First-principles data

compound  symmetry  case  functional  result  lab value
P₂Te₂O₉  Cc  -  DFT-HSE06  atomic volume 13.4 Å³ per atom  volume 13.21 Å³/atom (298 K, diffraction)
TiGe  Pnma  dilute Sb solute  DFT-r2SCAN  Sb solution enthalpy 1.25 eV; enthalpy of solution of Sb at saturation 1.25 eV; volume change per Sb solute atom 9.0 Å³; excess of the dissolution enthalpy at saturation over its element-referenced value 0.00 eV  -